Simulation summary

PbGa2PdCa in I4mm, No. 107 / DFT-HSE06 (remark: without LO-TO splitting) / highest zone-center phonon: 180 cm-1
GaAlSe5 in I-4, No. 82 / DFT-r2SCAN (remark: doubtful) / electron effective mass: 0.64 m_e
GaHfSi in Imma, No. 74 / DFT-HSE06 / formation energy: -0.19 eV/atom
Ni5Ta in F-43m, No. 216, uniaxial strain ∥ [111]: +1.2% / PET-MAD-S 1.6 (machine-learned potential) / volume: 11.6 Å³/atom
InSbO3 in Pna21, No. 33 / PBEsol+D3(BJ) / hole mass (harmonic mean over directions): 1.467 m_e
WTa3N4 in P-6m2, No. 187 / PET-MAD-S 1.6 (machine-learned potential) (remark: without LO-TO splitting) / highest zone-center phonon: 594 cm-1
FeS in P63/mmc, No. 194 / DFT-r2SCAN / volume: 12.2 Å³/atom [experimental value: FeS (P-62c): volume = 15.08 Å³/atom (294 K, diffraction)]
ordered Mg0.25Cd0.75S in P-43m, No. 215, -2.4% equibiaxial strain in (001) / DD-PBE0 / calculated smallest direct gap: 2.955 eV